Calculated properties

Formula & Space group & System & expt. & Theory & Computed VBM–CBM gap [eV] \\
\hline
Y2O2S & Amm2 & - & Y2O2S (P-3m1): band gap = 4.8 eV & hybrid DFT (HSE06) & 3.69 \\
K3AuO & Pm-3m & start: HSE06 & - & GW (G0W0@HSE06) & 2.17 \\
Sr2LaVO6 & Cmc2_1 & nonmagnetic calculation & - & DFT (r2SCAN) & 2.94 \\
Cs3P7 & Cm & - & - & hybrid DFT (HSE06) & 2.94 \\
PbSeO3 & Cc & - & PbSeO3 (P21/m): band gap = 3.17 eV & DFT (PBE) & 3.56 \\
LiTcO4 & Fd-3m & - & - & hybrid DFT (HSE06) & 4.67 \\
Pb2ZrSnO6 & R3 & - & - & r²SCANh & 4.10 \\
I-Cu2WSe4 & - & - & - & hybrid DFT (HSE06) & 2.05 \\